DFT results

Q: What does r2SCAN meta-GGA give for β-NOTa?
A: The mean atomic volume is 11 A^3/atom.
As measured, NOTa (P21/c) has a volume of 10.66 Å³/atom (diffraction).

Q: What does PET-OMat-S (machine-learned potential) give for trigonal N6Nb3Ta2V (space group P3m1) (P3m1-type order, 5% pairs of dissimilar atoms)?
A: The mean atomic volume is 11 A^3/atom.